According to r2SCAN+rVV10, PbHgSe2 (Amm2, #38) has a largest Se–ligand distance in the first coordination shell of 2.972 Å.
At the optB88-vdW level, Rb2GeBr3Cl2I (Cm, #8) (Cm-ordered, unlike-pair fraction 60%) shows a reflectance at 589 nm of 11.83 %, an index of refraction n for 589 nm light of 1.972, an imaginary refractive index (589 nm) of 0.338, an index of refraction n for 193 nm light of 2.272 and an imaginary refractive index (193 nm) of 1.036.
According to HSE06, CsCrSO6 (P312) (spins 120° spiral) has a calculated band-gap energy of 2.23 eV.
According to PBEsol, MnPdP (P4/nmm) (on the lattice of MnNiP) has a ⟨d_NN⟩ of 2.139 Å and a Pd-site bond length averaged over the 8 nearest neighbours of 2.372 Å.
At the LDA level, MnAlSn (P4/nmm, #129) (up-down-up-down spin configuration) shows a magnetization M of 0.00 Bohr magnetons per atom.
According to HSE06, SrAu2Ga2 (P4/nmm) (at 3 GPa) has a calculated band-gap energy of 0.00 eV.
According to HSE06, Ta2Ag9Ni (P4/mmm, #123) has an electronic density of states near the Fermi level (within about 0.4 eV) of 0.406 states/eV per atom, a spin polarization near E_F of -5.60 % and a largest local spin magnetic moment μ_spin of 1.686 Bohr magnetons.
At the rVV10 level, CoAg7 (Fm-3m) (remark: not the ground state) shows an electronic density of states near the Fermi level (within about 0.2 eV) of 0.431 states/eV per atom, a spin polarization near E_F of -30.69 % and a largest local spin magnetic moment μ_spin of 1.858 Bohr magnetons.
At the SevenNet-l3i5 (machine-learned potential) level, Ti7W6 (R-3m, #166) shows a G_Hill of 32.00 GPa, a Young's modulus (Voigt–Reuss–Hill average) of 90.14 GPa, an elastic tensor component C11 of 261.4 GPa, an elastic tensor component C12 of 150.3 GPa, an elastic tensor component C13 of 128.9 GPa and an elastic tensor component C33 of 179.8 GPa.
At the PBEsol level, WAlO4 (C2/m) shows a calculated direct gap E_g,dir of 1.119 eV.
At the HSE06 level, CrV2CN2 (Fmmm, #69) shows an electronic density of states near the Fermi level (within about 0.4 eV) of 0.207 states/eV per atom, a spin polarization near E_F of 8.07 % and a largest local spin magnetic moment μ_spin of 2.158 Bohr magnetons.
According to PBEsol, BaAg2AlTe4 (I-42m, #121) (same cell size and shape as BaAg2AlSe4) has an electronic density of states near the Fermi level (within about 0.2 eV) of 0.298 states/eV per atom.
At the PBEsol level, CoNi5 (P-62m) shows a volume of 10.4 Å³ per atom.
According to MACE-MPA-0 (machine-learned potential), HfTiFe3Sb2 (Cm, #8) (ordered Cm structure) has a volume of 15.6 Å³ per atom.
According to PBEsol, ZnGa2SnO6 (R3, #146) ([11-20] axis strained uniaxially by +2%) has a hole conductivity effective mass (directional harmonic mean) of 1.897 m0, a strain energy per atom of 2.831 meV atom⁻¹ and an axial stress under uniaxial loading (tensile positive) of 4.499 GPa.
At the PET-OMat-S (machine-learned potential) level, Ca2Cu3AlGe4 (P-4m2) (remark: without LO-TO splitting) shows a highest-frequency Γ mode without LO–TO splitting of 306 cm-1.
According to r2SCAN, BaCu2O2 (I41/amd, #141) ([100] axis strained uniaxially by +2%) has a calculated direct gap E_g,dir of 1.575 eV.
In the lab, Cs2CeCl6 (P-3m1) shows a volume of 32.48 Å³/atom (diffraction). At the HSE06 level, Cs2CeCl6 (P-3m1) shows a volume of 34.4 Å³ per atom.
According to r2SCAN, CrGa (I41/amd) (remark: not the ground state) has an electronic density of states near the Fermi level (within about 0.2 eV) of 0.337 states/eV per atom, a spin polarization near E_F of -14.95 % and a largest local spin magnetic moment μ_spin of 3.459 Bohr magnetons.
According to r2SCAN, ZrCrIr6 (P4/mmm, #123) has a volume of 14.8 Å³ per atom.
At the HSE06 level, Hf2FeCo3 (P63/mmc, #194) (remark: doubtful: it includes the strain energy of another functional's geometry) shows a formation energy from the elements of -0.23 eV/atom.
According to rVV10, WMo2SnSe8 (P3m1, #156) (same cell size and shape as WMo2VSe8) has a K_0 of 66 GPa.
Measurements on BaO (NaCl type, Fm-3m) at ambient pressure find a smallest direct gap of 3.98 eV (single crystal, 2 K, direct gap at X point). At the HSE06 level, NiAs-type barium oxide (at 12 GPa) shows a calculated direct gap E_g,dir of 3.754 eV.
According to BEEF-vdW, CCl3F3Si (C2/m, #12) (remark: doubtful) has a conduction-band effective mass of 1.42 m0.